DFT results

Q: What does PBE give for rock-salt PbSe [Fm3̄m, No. 225]?
A: The bulk modulus is 47 GPa.
Experiment gives it a bulk modulus of 54 GPa (cubic, from elastic constants).

Task: estimate the PET-OMAD-S (machine-learned potential) result for Nb1 P3 Ta1 W1 [Cm, No. 8].
Answer: formation energy -0.9 eV per atom

Task: estimate the PBE result for a sheet of As2 Ga3 N1 (constrained to the Ga₃P₂N lattice).
Answer: mean electron effective mass 0.10 electron masses

Q: What does PBE give for ordered RuGe₀.₅Si₀.₅ [P2₁, No. 4] (+0.75% strain applied along the [010] axis)?
A: The lowest optical phonon at the zone centre (negative if imaginary) is 130.2 cm⁻¹.

Q: What does PBE give for LiW2O4 [Fd-3m] (at 9 GPa)?
A: The density of states within about 0.4 eV of the Fermi level is 0.370 states/eV per atom.

Task: estimate the PBEsol result for Hf1 O8 Sn3 [Pm, No. 6].
Answer: density 6.634 g/cm³, mean distance to the nearest neighbour 2.054 Å, lattice constant a 3.980 Å, lattice constant b 3.981 Å, lattice constant c 10.47 Å and β of the conventional cell 90.14 °

Task: estimate the GW (G₀W₀@PBE) result for ordered WSe₀.₅Te₁.₅ [P3m1, No. 156] (+2.4% strain applied along the [112̄0] axis).
Answer: calculated band gap 0.9 eV

Q: What does LDA give for Au1 Cu2 Sn1 [P6̄m2, No. 187]?
A: The density of states within about 0.2 eV of the Fermi level is 0.413 states/eV per atom and the mean Fermi velocity is 9.767 10⁵ m/s.

Task: estimate the optB88-vdW result for Mn1 P1 S3 [C2/m, No. 12] (remark: not the ground state).
Answer: largest spin moment on one atom 4.298 μB
Experiment gives it an ordered moment of 4.43 μB (monoclinic layered, antiferromagnetic, for Mn, neutron powder diffraction).

Task: estimate the PET-OMat-S (machine-learned potential) result for Fe1 Ni9 Pt2 [P4/mmm, No. 123].
Answer: formation energy -0.1 eV per atom

Task: estimate the r²SCAN result for C7 Ge1 Si8 [Pm, No. 6] (+1.2% strain applied along the [001] axis).
Answer: volume 11 Å³ per atom

Q: What does PBE+D3(BJ) give for ordered NbSTe₀.₅Se₀.₅ [R3m, No. 160] (biaxial ε∥ = +1.5%, (0001) plane) (remark: doubtful)?
A: The energy relative to the unstrained cell is 5.432 meV/atom.

Task: estimate the GFN1-xTB (tight binding) result for W3ZrS6Se2 [Imm2].
Answer: calculated band gap 0.0 eV

Q: What does PBE+D3 give for CdZnTe2 [P3m1]?
A: The calculated band gap is 0.8 eV.

Task: estimate the PBEsol result for Pt1 Sn4 [Ccce, No. 68].
Answer: formation energy -0.3 eV per atom

Task: estimate the PBE result for Cu6 Ga1 Sn1 [Pmm2, No. 25] (remark: doubtful: the k-mesh, or the interpolation on it, may be too coarse).
Answer: density of states within about 0.2 eV of the Fermi level 0.280 states/eV per atom

Task: estimate the LDA result for Cu1 Si3 [P6̄m2, No. 187].
Answer: calculated band gap 0.0 eV

Q: What does HSE06 give for ordered SnS₀.₂₅Se₀.₂₅Te₀.₅ [Pm, No. 6]?
A: The calculated smallest direct gap is 1.273 eV.

Task: estimate the r²SCAN result for ordered Sn₀.₅Ge₀.₅ [I4̄m2, No. 119].
Answer: density of states within about 0.2 eV of the Fermi level 0.074 states/eV per atom

Q: What does HSE06@PBE give for ordered InTe₀.₅Se₀.₅ [R3m, No. 160] (remark: doubtful: the gap is so narrow that the bands may be crossed or inverted)?
A: The calculated band gap is 0.1 eV.

Task: estimate the PET-OMat-S (machine-learned potential) result for Hf3TeSSe4 [Cm] (remark: doubtful: it relaxed to a cell whose proportions differ from the given one's by over 8%; without LO-TO splitting).
Answer: highest zone-center phonon frequency 277 cm⁻¹

Task: estimate the PBE result for As2 Ga3 P1 [P3m1, No. 156].
Answer: hole mass (harmonic mean over directions) 0.091 m_e

Task: estimate the GFN1-xTB (tight binding) result for GeSi11 [Cm] (remark: without LO-TO splitting).
Answer: highest zone-center phonon frequency 442 cm⁻¹

Task: estimate the r²SCAN+rVV10 result for a sheet of Ga3 Se1 Te2 (ε_biax = +4.5% in plane) (remark: doubtful).
Answer: ionization potential 5.5 eV